Computed values

HgZnSe2 (10-10) (space group P6_3mc), t_film = 3.6 Å by DFT (PBEsol) -> surface formation energy 0.24 J/m²
BiSbSe2Te (space group R3m), 2D sheet, 1-layer slab by PBEsol+D3(BJ) -> conduction band minimum below the vacuum level 4.78 eV
Sb4SeSTe4 (space group Pm), 2D sheet, N = 2 layers by r2SCAN+rVV10 (remark: doubtful) -> ionisation energy 4.96 eV
ZrTiO4 (space group P2/c) by DFT (PBE) -> mean electronic dielectric constant ε∞ 5.436, n∞ (orientational average) 2.331 [lab value: ZrTiO4 (Pbcn): refractive index 2.2 (film, at 500 nm)]
Mg6As2BiSb (space group Fmm2), neutral As vacancy, 30-atom cell, from the pure elements by PBE+D3(BJ) (remark: doubtful: it includes the strain energy of another functional's geometry) -> formation enthalpy 2.93 eV
MgZnTe2 (space group P3m1), (11-20) surface, 11.2 Å film by PET-OMAD-S+D3(BJ) (machine-learned potential) -> surface formation energy 0.50 J/m²
GeSi2 (space group I-4m2) by DFT-LDA (remark: doubtful: it relaxed to a cell whose proportions differ from the given one's by over 8%) -> mean atomic volume 20.5 Å3/atom
CsKPb2Br6 (space group Amm2) by DFT (PBE) (remark: doubtful: it includes the strain energy of another functional's geometry) -> E_f -1.37 eV/atom
Mg4H2O5 (space group P-3m1), sheet, 2 layers by HSE06@PBE -> ionisation energy 4.98 eV
1T-titanium(IV) selenide by r2SCAN+D3(BJ) -> unit-cell parameter a 3.535 angstrom, c-axis lattice parameter 6.035 angstrom, theoretical density 5.233 g/cm^3, nearest-neighbor distance averaged over all atoms 2.546 angstrom, average spacing between adjacent layers 6.035 angstrom [lab value: a = 3.548, c = 5.998 Å (CdI2 type), density 5.26 g/cm³ (hexagonal)]
In2ScAlN4 (010) (space group Cm), t_film = 3.4 Å by HSEsol -> conduction band minimum below the vacuum level 2.98 eV
Fe3Au5 (space group P2/m) by PET-OMat-S (machine-learned potential) -> E_f 0.18 eV/atom
HfTaC2 (space group R-3m) by DFT (PBE) -> E_f -0.87 eV/atom
SrIr2 (space group I4_1/amd), La on the Sr site, 25% La doping, -1% biaxial strain in the (001) plane by DFT (r2SCAN) -> electronic density of states near the Fermi level (within about 0.4 eV) 0.786 states/eV per atom
TiNbCN (space group I-4m2) by LDA (VWN) -> electronic density of states near the Fermi level (within about 0.4 eV) 0.343 states/eV per atom
SnSi2 (100) (space group I-4m2), d_slab = 4.1 Å, hydrogen termination by HSE06@PBE -> conduction band minimum below the vacuum level 3.18 eV
indium(II) telluride (InTe) (space group I4/mcm) by PET-OMAD-S (machine-learned potential) -> mean atomic volume 30.6 Å3/atom [lab value: InTe (Fm-3m): volume 29.22 Å³/atom (diffraction)]
SnSi5C6 (space group P31m), neutral C vacancy (site 2 of 3), 36-atom cell, from the pure elements by MACE-MPA-0 (machine-learned potential) -> formation enthalpy 2.25 eV
Zr3CN (space group R3c) by DFT (r2SCAN) -> unit-cell parameter a 5.701 angstrom, c-axis lattice parameter 15.96 angstrom
C14 SrMg2 (space group P63/mmc) by DFT (PBEsol) -> electronic density of states near the Fermi level (within about 0.4 eV) 0.738 states/eV per atom
spinel dizinc stannate, neutral missing Zn atom, 28 atoms per supercell, pure elements as reference by DFT (r2SCAN) -> formation enthalpy 6.36 eV
TiNbH4 (space group R-3m), Mn on the Ti site, 1-in-4 replacement by PW91 -> electronic density of states near the Fermi level (within about 0.4 eV) 0.349 states/eV per atom, spin polarization ratio near the Fermi energy -17.13 %, total spin moment per cell 1.091 Bohr magnetons, largest on-site spin moment 1.453 Bohr magnetons
Sc2In3AlN6 (space group C2/m), (010) surface, 9.6 Å film by DFT (PBEsol) -> calculated minimum direct band gap 0.396 eV
In3NP2 (space group P3m1), (11-20) surface, 5.9 Å film by DFT-LDA -> conduction band minimum below the vacuum level 4.76 eV
Ag3In2BiO6 (space group C2/m) by DFT (PBE) -> E_f -0.94 eV/atom
MnFePtCo (space group P4mm) by DFT (PBEsol) -> mean atomic volume 12.7 Å3/atom
zinc monoselenide (ZnSe), (110) surface plane, t_film = 15.9 Å by PBE+D3 -> calculated minimum direct band gap 1.748 eV [lab value: bulk ZnSe (zincblende, F-43m): band gap 2.82 eV (0 K)]
PbGeF4 (space group P21) by PBE0 -> calculated energy gap 5.68 eV
AlB2-type TiB2 (space group P6/mmm) by DFT-LDA -> electronic density of states near the Fermi level (within about 0.2 eV) 0.125 states/eV per atom
AuCuSn2 (010) (space group Pnnm), t_film = 14.6 Å by rev-vdW-DF2 (remark: doubtful: it includes the strain energy of another functional's geometry) -> surface formation energy 0.76 J/m²
MgZnO2 (space group P4/mmm) by DFT (PBE) -> E_f -2.02 eV/atom
CsGaS2-mC16 (space group C2/c), (001) surface, 8.3 Å film by HSE06@PBE -> calculated minimum direct band gap 3.761 eV